First-principles data

[DFT-PBEsol] Cd2InGa3O8 (R-3m), -1.2% biaxial strain in the (0001) plane: theoretical smallest direct gap = 1.401 eV
[LAK] In2AlP2Sb (Imm2): theoretical smallest direct gap = 1.076 eV
[DFT-PBE] GeO8Si3 (C2/m, monoclinic): theoretical smallest direct gap = 3.437 eV
[DFT-PBEsol] Sr2CrN3 (P-1), at 3 GPa: theoretical smallest direct gap = 0.676 eV
[HSE06@PBE] AsSSbTe2 (Cm, monoclinic): theoretical smallest direct gap = 0.595 eV
[DFT-HSE06] O9Pb3Ti2Zr (Cmmm, orthorhombic): theoretical smallest direct gap = 3.368 eV
[DFT-PBE] Ge3N8Zr3 (Imm2, orthorhombic), ε_[001] = +1%, uniaxial: theoretical smallest direct gap = 1.102 eV
[GW (G0W0@PBE)] GaInO6Y2 (P-6m2, hexagonal): theoretical smallest direct gap = 4.170 eV
[PW91] Ge5Si (P3m1, trigonal), biaxially strained by -2% in the (0001) plane: theoretical smallest direct gap = 0.395 eV
[DFT-PBEsol] Ga4InN6Y (P3m1, trigonal): theoretical smallest direct gap = 0.773 eV
[DFT-r2SCAN] Cd4MgSe5 (I-4m2, tetragonal): theoretical smallest direct gap = 1.422 eV
[PBE0@PBE] S2Sn (I-42d, tetragonal): theoretical smallest direct gap = 3.261 eV [measured: S2Sn (P-3m1): smallest direct gap = 2.88 eV (optical measurement)]
[PBE+D3(BJ)] AsGa: theoretical smallest direct gap = 0.392 eV [measured: band gap = 1.42 eV (298 K, direct)]
[GLLB-SC] α-LiFeO2-type InLiO2: theoretical smallest direct gap = 4.192 eV
[HSEsol] CsCu2Br3 (Cmcm), at 2 GPa: theoretical smallest direct gap = 3.055 eV [measured: CsCu2Br3 (Cmcm) at ambient pressure: optical gap = 3.89 eV (powder, photoluminescence excitation peak at room temperature)]
[r2SCAN+rVV10] MoS4Se2W2 (P3m1, trigonal): theoretical smallest direct gap = 1.511 eV
[DFT-PBE] Ga8P7Sb (Cm, monoclinic), under uniaxial strain of +4.5% in the [010] direction, other dimensions fixed: theoretical smallest direct gap = 0.253 eV
[DFT-PBEsol] tetragonal CaO3Ti (I4/mcm, tetragonal), ε_[100] = +2.25%, uniaxial: theoretical smallest direct gap = 2.271 eV [measured: unstrained CaO3Ti (orthorhombic perovskite, Pnma): smallest direct gap = 3.5 eV (Gamma-Gamma, approximate)]
[GW (G0W0@PBEsol)] Ga3InSSe3 (P3m1, trigonal): theoretical smallest direct gap = 1.457 eV
[PBE+rVV10L] Si2CO6 (C2): theoretical smallest direct gap = 6.222 eV
[GLLB-SC] AsGa2P (Cm, monoclinic), ε_[001] = -0.8%, uniaxial: theoretical smallest direct gap = 1.665 eV [measured: GaP0.5As0.5 (alloy, F-43m): smallest direct gap = 2.04 eV (polycrystal, 1e+17 carriers per cm³, 300 K, electroreflectance)]
[optB88-vdW] Ba2HfO4 (I4/mmm, tetragonal): theoretical smallest direct gap = 3.743 eV
[DFT-PBEsol] smithsonite (CO3Zn) (R-3c, rhombohedral): theoretical smallest direct gap = 4.603 eV
[DFT-HSE06] AsCl3, freestanding sheet: theoretical smallest direct gap = 4.102 eV
[DFT-r2SCAN] Ge4Si3Sn (P-4m2, tetragonal), ε_[001] = -1.6%, uniaxial: theoretical smallest direct gap = 0.443 eV
[DFT-PBE] Pb4Se3SnTe2 (Cm, monoclinic): theoretical smallest direct gap = 0.410 eV
[DFT-r2SCAN] VReSe2S2, sheet: theoretical smallest direct gap = 1.277 eV
[HSEsol] YTaO4 (P-4m2), at 4 GPa: theoretical smallest direct gap = 4.298 eV [measured: YTaO4 (C2/c) at ambient pressure: band gap = 5.0 eV (transmittance)]
[DFT-PBE] Ru8GeSi7 (R3): theoretical smallest direct gap = 0.309 eV
[SCAN] Al2As3B (P3m1, trigonal): theoretical smallest direct gap = 0.575 eV
[DFT-HSE06] CrMoO6 (Pm, monoclinic): theoretical smallest direct gap = 3.734 eV
[HSE06@PBE] AlInO3 (R32, rhombohedral), biaxially strained by -0.75% in the (11-20) plane: theoretical smallest direct gap = 4.254 eV